Computed values

sodium trichloromercurate [No. 107] was studied in r2SCAN+rVV10, where its formation energy from the elements equals -1.30 eV per atom.

RbCuCrF6 [No. 62] was studied in r2SCAN+rVV10, where its V/N equals 13.6 A^3/atom.

Within DD-RSH-CAM with spin-orbit coupling, TlCdBr3 [Cmcm] is found to have a calculated bandgap energy of 4.54 eV.

tungsten thiotetrabromide [No. 79] was studied in HSE06, where its calculated minimum direct band gap equals 2.29 eV.

Tl3Bi2Se5 [No. 12] was studied in r2SCAN+rVV10, where its net magnetic moment μ equals 0.00 μB/atom.

Within r2SCAN, Sr2MgWO6 [P21/c] is found to have a net magnetic moment μ of 0.00 μB/atom.

K5CuSb2 [No. 166] was studied in HSE06, where its calculated bandgap energy equals 1.41 eV.

Within r2SCAN+rVV10, K2PdCl5 [No. 123] (no spin) is found to have a calculated minimum direct band gap of 0.27 eV.

Ta3Nb2B6 [No. 38] was studied in PBE, where its formation energy from the elements equals -0.81 eV per atom.

AlSbTe [R3] was studied in r2SCANh, where its calculated minimum direct band gap equals 2.67 eV and its density equals 4.25 g/cm³.

Within PBE, Hf5Ir13Cu2 [No. 123] is found to have a net magnetic moment μ of 0.00 μB/atom.

BeMnF4 [No. 63] was studied in PBE, where its max. atomic moment equals 4.11 Bohr magnetons, its μ0M equals 0.00 T and its lowest energy among non-FM spin configurations, referenced to FM equals -6 meV per magnetic atom.

Within r2SCAN+U, CoFeVO5 [No. 15] is found to have a max. atomic moment of 3.94 Bohr magnetons, a μ0M of 0.00 T and a lowest energy among non-FM spin configurations, referenced to FM of -79 meV per magnetic atom.

Mo2NiC2 [No. 139] was studied in r2SCAN, where its compression modulus equals 269 GPa.

Within r2SCAN, Th3CoIr2Ga3 [No. 189] (no spin) is found to have a formation energy from the elements of -0.81 eV per atom.

ZnCoGe2O6 [C2/c] was studied in PBEsol+DMFT at 600 K, where its proportion of states on the magnetic ions at that gap's poorer edge equals 0.0 %.

K2Li4S3 [No. 139] was studied in r2SCAN+rVV10, where its V/N equals 19.1 A^3/atom.

Ba2CoAsO6 [R-3m] was studied in r2SCAN, where its V/N equals 13.0 A^3/atom.

Cs2TaOF5 [No. 107] was studied in DD-r2SCANH with spin-orbit coupling, where its calculated bandgap energy equals 9.86 eV.

Within HSE06, Pd2BrCl3 [P1] is found to have a calculated bandgap energy of 2.15 eV.

Within r2SCAN+rVV10, Al2O2ClF [P21/m] is found to have a net magnetic moment μ of 0.00 μB/atom.

LiPt2 [No. 227] was studied in LDA, where its calculated bandgap energy equals 0.00 eV.

TlMnSe2 [No. 166] was studied in r2SCAN, where its density equals 7.25 g/cm³, its energy relative to the most stable decomposition products equals -1 meV per atom, its crystal binding energy relative to isolated atoms equals 3.26 eV per atom and its N(EF) equals 0.32 per eV per atom.

Within PBE, FeNi4Al3 [No. 229] is found to have a max. atomic moment of 2.60 Bohr magnetons, a μ0M of 0.00 T, an absolute spin polarisation at the Fermi level of 0.0 % and a lowest energy among non-FM spin configurations, referenced to FM of -98 meV per magnetic atom.

Sr2MgTeO6 [No. 87] was studied in HSE06, where its calculated minimum direct band gap equals 4.58 eV.

As measured, MgSiN2 (Pna21) has a shear modulus of 113 GPa (powder) and a Young's modulus of 281 GPa (ceramic). Within r2SCAN, beta-NaFeO2-type magnesium silicon nitride is found to have an elastic shear modulus of 114 GPa and a tensile modulus of 284 GPa.

Within r2SCAN, Co2RhPt2 [No. 83] is found to have a net magnetic moment μ of 1.14 μB/atom.

CuAuBr4 [P-1] was studied in r2SCAN+rVV10, where its V/N equals 27.7 A^3/atom.

RbNiFeF6 [No. 74] was studied in r2SCAN+U, where its net magnetic moment μ equals 0.33 μB/atom.

Within r2SCAN+rVV10, KTaSiS5 [No. 2] is found to have a density of 3.62 g/cm³ and a crystal binding energy relative to isolated atoms of 4.81 eV per atom.

lead bismuth oxyiodide [No. 12] was studied in r2SCAN, where its density equals 8.36 g/cm³, its energy relative to the most stable decomposition products equals -44 meV per atom and its crystal binding energy relative to isolated atoms equals 3.63 eV per atom.

Within r2SCAN+rVV10, Na2(HSO4)2·H2O [P1] is found to have a V/N of 11.0 A^3/atom.